Simulation summary

DFT (PBEsol) predicts that ordered Ga0.75Al0.25As [No. 25] has a calculated band gap of 0.75 eV. Experimentally, Ga0.75Al0.25As (alloy, F-43m) has a band gap of 1.81 eV (film, 300 K, direct, reflectivity).
PBE+D3(BJ) predicts that demicheleite-(Br) (BiSBr) (+1.5% biaxial strain in the (100) plane) has an electron effective mass of 0.40 m_e.
MACE-MPA-0 (machine-learned potential) gives B2 MnRh (+1% biaxial strain in the (001) plane) an energy relative to the unstrained cell of 2.014 meV/atom and a mean in-plane stress, positive in tension of 2.302 GPa.
MACE-MPA-0 (machine-learned potential) gives lanthanum yttrium nitride (La3YN) [No. 221] a volume of 28.6 Å³/atom.
DFT (PBE) predicts that Pt3PdSi4 [Pm] (+1.5% uniaxial strain along [100], other dimensions held) has a density of states within about 0.2 eV of the Fermi level of 0.241 states/eV per atom.
DFT (PBEsol) gives ordered CdS0.5Se0.5 [No. 156] (P3m1 order with 33% unlike pairs) a volume of 26.5 Å³/atom.
PET-OMat-S (machine-learned potential) predicts that CdZn3S3Se [No. 156] (+1.5% biaxial strain in the (0001) plane) (remark: without LO-TO splitting) has a highest zone-center phonon of 317 cm-1.
SCAN predicts that barium strontium manganese oxide (BaSrMn2O6) [No. 187] (no spin) (remark: doubtful: it includes the strain energy of another functional's geometry) has an energy relative to the ferromagnetic start of 1579 meV per Mn atom.
MS2 predicts that a 2D sheet of HfTiS2Se2 (remark: doubtful) has a density of states within about 0.2 eV of the Fermi level of 0.067 states/eV per atom.
SevenNet-0 (machine-learned potential) predicts that PbFCl-type PbFI (remark: doubtful: it relaxed to a cell whose proportions differ from the given one's by over 8%) has a volume of 31.0 Å³/atom. As measured, it has a volume of 26.33 Å³/atom (293 K, diffraction).
DFT (r2SCAN) predicts that TaNbC [P3m1] (P3m1 order with 50% unlike pairs) has a lattice constant a of 3.123 Å, a lattice constant c of 14.89 Å, a density of 11.32 g/cm³ and a mean distance to the nearest neighbour of 2.192 Å.
BLYP gives zincblende BP (remark: doubtful: it includes the strain energy of another functional's geometry) a formation energy of -0.42 eV/atom. Experimentally, it has a formation enthalpy of -115.5 kJ/mol (298 K, fluorine combustion calorimetry).